Gd<sub>2</sub>HgO<sub>4</sub> (P-3m1, no. 164) by HSE06 -> atomic volume 16.6 Å3/atom
monoclinic LaTaO<sub>4</sub> by r²SCAN -> atomic volume 13.7 Å3/atom [experiment: volume 13.58 Å³/atom (diffraction)]
RaSbO2Br (Cmcm) by r²SCAN+rVV10 -> atomic volume 23.2 Å3/atom
In2AlAsS3 (Cm) by r²SCAN+rVV10 -> atomic volume 26.1 Å3/atom
Bi2FeO6 (P321) by r²SCAN+U -> atomic volume 12.9 Å3/atom
LuHf<sub>2</sub>N (Cmmm, no. 65) by r²SCAN -> atomic volume 18.6 Å3/atom
Tl<sub>3</sub>FeO<sub>6</sub> (R-3, no. 148) by HSE06 -> atomic volume 13.4 Å3/atom
Ag<sub>2</sub>ZnSnSe<sub>2</sub>S<sub>2</sub> (C2, no. 5) by r²SCAN+rVV10 -> atomic volume 24.2 Å3/atom
FeSbO<sub>4</sub> (I4<sub>1</sub>md, no. 109) by r²SCAN+U -> atomic volume 11.1 Å3/atom
ferropseudobrookite (FeTi<sub>2</sub>O<sub>5</sub>) by r²SCAN+U -> atomic volume 11.6 Å3/atom [experiment: volume 11.62 Å³/atom (diffraction)]
MnNiAl<sub>2</sub> (P4/mmm, no. 123) by r²SCAN -> atomic volume 12.7 Å3/atom
YIrSn (Pnma, no. 62) by r²SCAN -> atomic volume 21.2 Å3/atom
InSbS<sub>4</sub> (P2/m, no. 10) by r²SCAN -> atomic volume 24.4 Å3/atom
Ru<sub>2</sub>MoGa (Fm-3m, no. 225) by r²SCAN -> atomic volume 14.2 Å3/atom
Ho3Fe2Ge4 (C2/m) by r²SCAN -> atomic volume 19.0 Å3/atom
H6SiC3ONF5 (Pnma) by r²SCAN -> atomic volume 11.6 Å3/atom [experiment: volume 11.68 Å³/atom (150 K, diffraction)]
Cu<sub>9</sub>Fe<sub>9</sub>S<sub>16</sub> (P-42m, no. 111) by r²SCAN -> atomic volume 17.4 Å3/atom [experiment: volume 17.74 Å³/atom (diffraction)]
Ba<sub>2</sub>GeTe<sub>2</sub>Se<sub>2</sub> (P2<sub>1</sub>/m, no. 11) by r²SCAN+rVV10 -> atomic volume 33.8 Å3/atom [experiment: volume 33.13 Å³/atom (diffraction)]
A15 Mo3Os (Pm-3n) by r²SCAN -> atomic volume 15.3 Å3/atom [experiment: volume 15.33 Å³/atom (diffraction)]
Cs<sub>3</sub>AlTe<sub>3</sub> (P2<sub>1</sub>/c, no. 14) by r²SCAN+rVV10 -> atomic volume 44.3 Å3/atom [experiment: volume 44.95 Å³/atom (293 K, diffraction)]
Zr9Mo4Ni (P63/mmc) by r²SCAN -> atomic volume 20.2 Å3/atom
LiLaNi (Cmcm, no. 63) by r²SCAN -> atomic volume 23.0 Å3/atom
BaSr<sub>3</sub>Y<sub>2</sub>Os<sub>2</sub>O<sub>12</sub> (Pn-3, no. 201) by r²SCAN -> atomic volume 14.1 Å3/atom
AgHg2InSe4 (Cm) by r²SCAN+rVV10 -> atomic volume 28.1 Å3/atom
La<sub>2</sub>MoO<sub>5</sub> (P4/m, no. 83) by r²SCAN+U -> atomic volume 15.3 Å3/atom
defect chalcopyrite ZnIn<sub>2</sub>Se<sub>4</sub> by r²SCAN+rVV10 -> atomic volume 26.8 Å3/atom [experiment: volume 26.60 Å³/atom (diffraction)]
PbSnO<sub>4</sub> (I-4m2, no. 119) by r²SCAN -> atomic volume 14.7 Å3/atom
ZnSO<sub>4</sub>·H<sub>2</sub>O (C2/c, no. 15) by r²SCAN+rVV10 -> atomic volume 9.6 Å3/atom [experiment: volume 9.83 Å³/atom (diffraction)]
Mn2V3O8 (P63mc) by r²SCAN -> atomic volume 10.6 Å3/atom
SrV3O8 (Cm) by r²SCAN -> atomic volume 12.2 Å3/atom
GeS<sub>2</sub>-II by r²SCAN+rVV10 -> atomic volume 23.3 Å3/atom [experiment: volume 22.88 Å³/atom (diffraction)]
NaTlO<sub>2</sub> (R-3m, no. 166) by r²SCAN -> atomic volume 13.4 Å3/atom